Q: What does hybrid DFT (HSE06) give for trigonal Rh<sub>2</sub>CuAl<sub>2</sub> (P3m1)?
A: The volume per atom is 14.8 A^3/atom.

Task: estimate the optPBE-vdW result for monoclinic ZrNbTi<sub>2</sub>Si<sub>4</sub> (Pm).
Answer: volume per atom 16.0 A^3/atom

Task: estimate the DFT (r2SCAN) result for orthorhombic YPb<sub>2</sub> (Cmcm) ((100) plane strained biaxially by -0.75%).
Answer: volume per atom 28.2 A^3/atom
Experiment gives unstrained YPb2 (Cmcm) a volume of 27.77 Å³/atom (diffraction).

Task: estimate the DFT (r2SCAN) result for tetragonal Pt<sub>2</sub>Al<sub>3</sub> (I4/mmm) (cell parameters taken from Ru<sub>2</sub>Al<sub>3</sub>).
Answer: ρλ figure of merit for c-axis transport 15.37 10⁻¹⁶ Ω m²

Task: estimate the r2SCAN+D3(BJ) result for orthorhombic BiInS<sub>3</sub> (Cmc2<sub>1</sub>).
Answer: conduction-band effective mass 0.61 mₑ

Task: estimate the DFT (r2SCAN) result for triclinic PbCd<sub>5</sub>Te<sub>2</sub>S<sub>4</sub> (P1).
Answer: calculated band-gap energy 1.57 eV

Task: estimate the PBEsol+DMFT result for orthorhombic Mn<sub>2</sub>Fe<sub>4</sub>Al<sub>5</sub>Sn (Imm2).
Answer: highest long-lived on-site d-electron moment in the paramagnetic (PM) phase 2.573 μ_B and highest instantaneous on-site magnetic moment of the d electrons 2.979 μ_B

Task: estimate the B3LYP result for rhombohedral CsK<sub>2</sub>Cu<sub>3</sub>As<sub>2</sub> (R-3m).
Answer: volume per atom 28.4 A^3/atom

Q: What does hybrid DFT (HSE06) give for pyrite-type SiO<sub>2</sub> (under an applied pressure of 1.5 GPa)?
A: The volume per atom is 7.2 A^3/atom.
Experimentally, SiO2 (P3121) at ambient pressure has a volume of 12.58 Å³/atom (diffraction).

Q: What does vdW-DF3-opt1 give for Ti2Ru3RhAl2 (I-4m2)?
A: The volume per atom is 13.7 A^3/atom.

Task: estimate the CHGNet 0.3.0 (machine-learned potential) result for α-PbO2-type SnO<sub>2</sub> (Pbcn) ((001) plane strained biaxially by +0.8%).
Answer: volume per atom 12.5 A^3/atom
Measurements on unstrained SnO2 (P42/mnm) find a volume of 11.91 Å³/atom (diffraction).

Q: What does HISS+SOC give for hexagonal La<sub>3</sub>RhAl<sub>3</sub>Ge<sub>2</sub> (P-62m)?
A: The volume per atom is 22.3 A^3/atom.

Q: What does r2SCANh give for rhombohedral Ga<sub>2</sub>O<sub>3</sub> (R-3)?
A: The calculated smallest direct gap is 4.568 eV.
In experiments on Ga2O3 (β, C2/m), the smallest direct gap is 4.9 eV (ARPES).

Task: estimate the PET-OMat-S (machine-learned potential) result for orthorhombic ordered MgS<sub>0.2</sub>Se<sub>0.8</sub> (Immm) ([010] axis strained by +3.6%, remaining dimensions unchanged).
Answer: strain energy E<sub>s</sub> 8.599 meV/atom and stress along the uniaxial loading direction (positive for tension) 3.489 GPa

Task: estimate the DFT (PBEsol) result for orthorhombic TaWN<sub>2</sub> (Cmc2<sub>1</sub>).
Answer: electrical resistivity at 300 K 25.1 μΩ·cm

Q: What does DFT (LDA) give for rhombohedral Mg<sub>2</sub>NF (R-3m)?
A: The volume per atom is 10.6 A^3/atom.
Experiment gives Mg2NF (I41/amd) a volume of 11.00 Å³/atom (diffraction).